First-principles data

Formula; Space group; System; experiment; Method; Result
zinc-blende GaN; F-43m; -; GaN (P63mc): formation enthalpy -37.7 kcal/mol (standard heat of formation extracted from N2 equilibrium pressure curve, equilibrium N2 pressure); vdW-DF3-opt2; enthalpy of formation -0.59 eV atom⁻¹
CdI2-type manganese iodide; -; -; formation enthalpy -59.3 kcal/mol (298 K); vdW-DF-cx; enthalpy of formation -0.41 eV atom⁻¹
K2AgVS4; Fddd; on the r2SCAN+rVV10 structure; -; an optimally tuned hybrid with spin-orbit coupling; calculated direct gap E_g^dir 2.94 eV
Li2In2SiSe6; Cc; on the r2SCAN+rVV10 structure; band gap 2.54 eV (powder); QSGW; calculated direct gap E_g^dir 3.49 eV
cubic strontium chloride; -; -; a = 6.977 Å (fluorite type); DFT (PBE); a-axis length 7.041 Å
KIn(TeO3)2; Pnma; -; volume 16.01 Å³/atom (298 K, diffraction); DFT (PBE); average volume per atom 17.4 Å³ per atom
BGSe; Pc; -; a = 7.625, b = 6.511, c = 14.702 Å (X-ray diffraction, on the paper's own axes); DFT (r2SCAN); "a-axis length 7.688 Å; unit-cell edge length b 6.584 Å; lattice constant c 14.867 Å; beta 120.92 °"
CdI2-type VCl2; P-3m1; -; -; r²SCAN+rVV10; average volume per atom 21.1 Å³ per atom
SrMgSnSe4; Fdd2; -; volume 28.47 Å³/atom (293 K, diffraction); BEEF-vdW; average volume per atom 30.5 Å³ per atom
tetragonal PTO; -; -; -; DFT (PBEsol); calculated direct gap E_g^dir 2.39 eV
DyNiSb; F-43m; -; -; DFT (PBEsol); enthalpy of formation -0.95 eV atom⁻¹
K3Nb2AsSe11; Cc; -; volume 27.76 Å³/atom (diffraction); DFT (PBEsol); average volume per atom 27.2 Å³ per atom
cubic BTO; -; -; BaTiO3 (P4mm): formation enthalpy -1660 kJ/mol, or -3.441 eV/atom (298 K, Barin's thermochemical tables); HSEsol; enthalpy of formation -3.34 eV atom⁻¹
nickel orthosilicate spinel; -; -; a = 8.045 Å (293 K, diffraction); r²SCAN+rVV10; a-axis length 8.020 Å
Cs2In2(Te4O10)(TeO3)2; P-1; on the r2SCAN structure; -; CAM-B3LYP; calculated band gap E_g 7.38 eV
Nb3Br8; R-3m; -; volume 25.64 Å³/atom (diffraction); r²SCAN0; average volume per atom 27.0 Å³ per atom